MACE-MPA-0 (machine-learned potential) run on Ta-Ti-W compound TaTiW6 (space group P4/mmm, tetragonal) finished: shear modulus (Hill average) = 119.3 GPa, Young's modulus (Hill average) = 317.7 GPa, elastic constant C11 = 466.1 GPa, elastic constant C12 = 260.6 GPa, elastic constant C13 = 215.3 GPa, elastic constant C33 = 513.4 GPa
r²SCAN run on tin aluminum fluoride (SnAlF5) (space group Immm, orthorhombic) finished: lowest optical phonon at the zone centre (negative if imaginary) = -31.65 cm⁻¹
mBEEF run on gold bismuth sulfide (Au3BiS4) (space group I-42m, tetragonal) finished: density of states within about 0.2 eV of the Fermi level = 0.636 states/eV per atom
GGA-PBEsol run on AlBP2 (space group P3m1, trigonal), +2% [11-20] uniaxial strain finished: calculated band gap = 0.18 eV
BEEF-vdW run on Al-Rh compound AlRh (space group Cmmm, orthorhombic) finished: volume = 13.6 Å³/atom
HSE run on Hf-Ta-Nb-Ir compound HfTaNbIr (space group F-43m, cubic) finished: energy of formation = -0.51 eV/atom
revTPSS run on indium scandium nitride (In5ScN6) (space group P31m, trigonal) (remark: doubtful: it includes the strain energy of another functional's geometry) finished: energy of formation = -0.17 eV/atom
MACE-MPA-0 (machine-learned potential) run on V-Ag compound VAg2 (space group Cmcm, orthorhombic) (remark: not the ground state) finished: shear modulus (Hill average) = 34.15 GPa, Young's modulus (Hill average) = 90.37 GPa, Poisson's ratio (Hill average) = 0.323, longitudinal speed of sound in a polycrystal = 3.876 km/s, transverse speed of sound in a polycrystal = 1.981 km/s, elastic Debye temperature = 257.2 K
vdW-DF2 run on Rb2LiIrI5Br (space group Cm, monoclinic) finished: volume = 39.2 Å³/atom
DFT-LDA run on lanthanum indium germanide (LaInGe2) (space group P-3m1, trigonal) finished: volume = 23.9 Å³/atom
PET-OMAD-S (machine-learned potential) run on tungsten tantalum silicide (W2TaSi6) (space group Fmmm, orthorhombic) finished: shear modulus (Hill average) = 151.8 GPa, Young's modulus (Hill average) = 363.9 GPa, Poisson's ratio (Hill average) = 0.198, longitudinal speed of sound in a polycrystal = 6.464 km/s, transverse speed of sound in a polycrystal = 3.965 km/s, elastic Debye temperature = 544.5 K
r²SCAN run on Cd2Be3STe4 (space group R3m, rhombohedral) (remark: without LO-TO splitting) finished: top optical phonon = 493 cm-1
MGGAC run on manganese palladium oxide (MnPd2O6) (space group P-31m, trigonal) finished: hole mass (harmonic mean over directions) = 3.009 m_e, largest spin moment on one atom = 2.885 μB
r²SCAN run on cesium calcium magnesium antimonide (Cs2CaMgSb2) (space group P-4m2, tetragonal) finished: lowest optical phonon at the zone centre (negative if imaginary) = 46.98 cm⁻¹, mean lattice thermal conductivity at 300 K = 1.256 W/(m K), lattice thermal conductivity across the c axis at 300 K = 1.545 W/(m K), lattice thermal conductivity along the c axis at 300 K = 0.679 W/(m K), mean lattice thermal conductivity at 300 K with a single isotope of each element = 1.263 W/(m K)
HSE run on MgSc2CSb (space group P4/mmm) finished: lowest optical phonon at the zone centre (negative if imaginary) = 132.1 cm⁻¹
HSE run on gold copper gallium selenide (AuCuGa2Se4) (space group I-4, tetragonal) finished: calculated smallest direct gap = 0.881 eV, hole mass (harmonic mean over directions) = 0.242 m_e
HSE run on Fr3CsBr4I4 (space group Amm2, orthorhombic) finished: energy of formation = -1.21 eV/atom
HSEsol run on vanadium carbide (VC) (space group Cmcm, orthorhombic), using the VB cell parameters finished: density of states within about 0.2 eV of the Fermi level = 0.518 states/eV per atom, mean Fermi velocity = 5.298 10⁵ m/s
GGA-PBEsol run on MgSnSeO6 (space group P312, trigonal) finished: calculated band gap = 1.63 eV
MACE-MPA-0+D3(BJ) (machine-learned potential) run on beryllium bismuth oxide (BeBiO3) (space group R3, rhombohedral) finished: elastic constant C11 = 190.8 GPa, elastic constant C12 = 82.68 GPa, elastic constant C13 = 0.20 GPa, elastic constant C33 = 71.00 GPa, elastic constant C44 = -12.00 GPa
r²SCAN+SOC run on Ti-Pd-Zn-Al compound TiPdZnAl (space group F-43m, cubic) finished: energy of formation = -0.53 eV/atom
DFT-LDA run on scandium bismuth sulfide (ScBiS2) (space group C2/c, monoclinic) finished: density of states within about 0.2 eV of the Fermi level = 0.137 states/eV per atom
rVV10 run on ordered Mo0.5W0.5F5 (space group P-1, triclinic) finished: volume = 13.8 Å³/atom
r²SCAN run on Zn-Cu-Ga compound Zn4Cu2Ga (space group I4/mmm, tetragonal) finished: density = 7.513 g/cm³, mean distance to the nearest neighbour = 2.545 Å, lattice constant a = 5.986 Å, lattice constant c = 5.654 Å, mean distance from the Zn site to its 10 nearest neighbours = 2.691 Å
MS2 run on gallium bismuth antimonide (Ga4BiSb3) (space group P-43m, cubic) finished: density of states within about 0.4 eV of the Fermi level = 0.051 states/eV per atom
rev-vdW-DF2 run on Pb2SnSTeSe (space group C2, monoclinic) finished: volume = 30.9 Å³/atom
DFT-LDA run on yttrium palladium phosphide (YPdP) (space group P63/mmc, hexagonal), +1% (0001) biaxial strain finished: density of states within about 0.2 eV of the Fermi level = 0.358 states/eV per atom, energy relative to the unstrained cell = 2.871 meV/atom, mean in-plane stress, positive in tension = 2.839 GPa
GGA-PBEsol run on BaSi4O9 (space group C2, monoclinic) finished: elastic Debye temperature = 548.8 K
HSE run on Li-Ir compound LiIr (space group P-6m2, hexagonal) (remark: doubtful: it includes the strain energy of another functional's geometry) finished: energy of formation = -0.23 eV/atom
OFR2 run on ScAgSn (space group F-43m) finished: volume = 22.2 Å³/atom; vs experiment: ScAgSn (P-62m): volume 20.94 Å³/atom (293 K, diffraction)
r²SCAN+D3(BJ) run on Hf2Se3Te (space group P3m1), -0.75% uniaxial strain along [1-100] finished: calculated band gap = 0.00 eV
SOGGA run on SnGe2S5Te (space group P1) (remark: doubtful: it includes the strain energy of another functional's geometry) finished: energy of formation = -0.25 eV/atom